Calculated properties

When manganese oxyhydroxide [No. 9] is calculated with r²SCAN+U+rVV10 (remark: the magnetic order is undecided), the largest atomic moment is 3.41 μB and the lead of parallel spins over the best other order is -0.4 meV per magnetic atom. When Mg2ZnS2Br2 [P3m1] is calculated with r²SCAN+rVV10, the computed excess of a free layer's least direct gap over its band gap is 0.12 eV, the depth of a free layer's highest filled level below the vacuum's is 5.93 eV, the step in the vacuum level across a free layer is 2.77 eV, the computed excess of a free layer's band gap over the crystal's is -0.47 eV and the net moment of a free layer is 0 μB per nm². When Cl2O2Sr2Zn [No. 139] is calculated with r²SCAN+rVV10, the shear modulus is 39 GPa and the Young's modulus is 99 GPa. We ran DFT (r2SCAN) on Sn [Ia-3] and found that its formation energy is 0.10 eV per atom. Experimentally, Sn (grey tin, Fd-3m) has a formation enthalpy of -2.09 kJ/mol (298 K, relative to white tin). When Fe2Mn3O8 [No. 12] is calculated with DFT (r2SCAN), the net magnetic moment is 0.00 μB per atom. We ran r²SCAN+U on VO2 [Amm2] and found that its largest atomic moment is 0.85 μB, its magnetisation is 0.39 T and its lead of parallel spins over the best other order is 10.4 meV per magnetic atom. When KO4PbV [No. 164] is calculated with DFT (r2SCAN), the density is 5.26 g/cm³, the energy above competing phases is 73 meV/atom and the cohesive energy is 4.97 eV/atom. We ran DFT (PBE) on Cu3GaLi6 [No. 187] and found that its volume is 15.7 Å³ per atom. We ran DFT (r2SCAN) on BaCaSn [No. 62] (temperature: 300, doping: 20) and found that its conductivity mass with 10²⁰ electrons per cm³ at 300 K is 0.41 mₑ, its complexity factor with 10²⁰ electrons per cm³ at 300 K is 1.1, its peak power factor with electrons at 300 K for 10 fs along the best axis is 6.2 μW/(cm K²), its conductivity mass with 10²⁰ holes per cm³ at 300 K is 0.99 mₑ, its complexity factor with 10²⁰ holes per cm³ at 300 K is 2.1 and its peak power factor with holes at 300 K for 10 fs along the best axis is 13.8 μW/(cm K²). We ran DFT (PBE) on BaGeO6Te [No. 149] and found that its density is 5.27 g/cm³ and its cohesive energy is 4.74 eV/atom. We ran hybrid DFT (HSE06) on magnesium thioaluminate [No. 82] and found that its computed band gap is 4.44 eV. As measured, MgAl2S4 (Pnma) has an optical gap of 4.33 eV (at 13 K, by optical absorption, on a single crystal). When rhombohedral double perovskite Ba2BiO6Ta is calculated with DD-r²SCANH with spin-orbit coupling, the excess of the least direct gap over the band gap by DD-r2SCANH is 0.03 eV. When DyKO2 [No. 166] is calculated with hybrid DFT (HSE06) (remark: 4f moments left out), the net magnetic moment is 0.00 μB per atom. When PbSbO2I [Cmcm] is calculated with hybrid DFT (HSE06), the computed band gap is 2.50 eV. In the lab, PbSbO2I (alloy, I4/mmm) shows a band gap of 2.48 eV (UV/Vis diffuse reflectance). When K2NiF4-type Ba2O4Zr (start: r²SCAN) is calculated with GW (G0W0 from r²SCAN), the computed band gap is 5.20 eV. We ran r²SCAN+rVV10 on AsSbTe3 [No. 1] and found that its computed band gap is 0.12 eV. When PbS2Sn [No. 11] is calculated with DFT (r2SCAN), the formation energy is -0.56 eV per atom. When anti-Ruddlesden-Popper Ba4Bi2O is calculated with DFT (r2SCAN), the density is 6.21 g/cm³, the energy above competing phases is 6 meV/atom and the cohesive energy is 3.92 eV/atom. When Ba3O5Tl4 [No. 166] is calculated with hybrid DFT (HSE06), the computed band gap is 2.54 eV. When aluminum thiophosphate [No. 112] is calculated with r²SCAN+rVV10, the volume is 24.1 Å³ per atom. Experiment gives AlPS4 (P222) a volume of 23.99 Å³/atom (diffraction). When trichloroisocyanuric acid [No. 155] is calculated with r²SCAN+D4, the density is 1.90 g/cm³ and the energy above competing phases is 319 meV/atom. We ran HSEsol on Al2CdTe4 [No. 121] and found that its computed band gap is 2.13 eV. When K2MnS2 [No. 132] is calculated with DFT (r2SCAN), the formation energy is -1.29 eV per atom. We ran r²SCAN+rVV10 on double perovskite Cs2BiCuCl6 [Fm-3m] and found that its shear modulus is 12 GPa and its Young's modulus is 34 GPa. When Co2O3 [Pm] is calculated with r²SCAN+U, the formation energy is -1.05 eV per atom. When BaLaCoO4 [Cmmm] is calculated with DFT (r2SCAN), the density is 6.87 g/cm³, the cohesive energy is 5.79 eV/atom and the states at Fermi level is 0.10 per eV per atom. We ran r²SCAN+rVV10 on Pd3Te4 [No. 166] and found that its net magnetic moment is 0.00 μB per atom. When rhombohedral cuprous ferrite is calculated with PBE+U, the formation energy is -1.25 eV per atom. Experimentally, CuFeO2 (R-3m) has a formation enthalpy of -127.3 kcal/mol, or -1.38 eV/atom (single crystal, 298 K). When CaBe2Ge2-type Ir2LaSi2 is calculated with DFT (PBE), the volume is 17.8 Å³ per atom. In the lab, Ir2LaSi2 (I4/mmm) shows a volume of 17.18 Å³/atom (diffraction). We ran hybrid DFT (HSE06) on NaSSbSe [No. 9] and found that its computed band gap is 1.83 eV. When Au2EuNa2 [No. 164] is calculated with DFT (PBE), the net magnetic moment is 0.00 μB per atom. When Cl6NS2Sb [No. 71] is calculated with diffusion Monte Carlo on cohesion (with LDA's fixed nodes, against r²SCAN+rVV10), the correction by diffusion Monte Carlo to the cohesive energy is -0.14 eV per atom.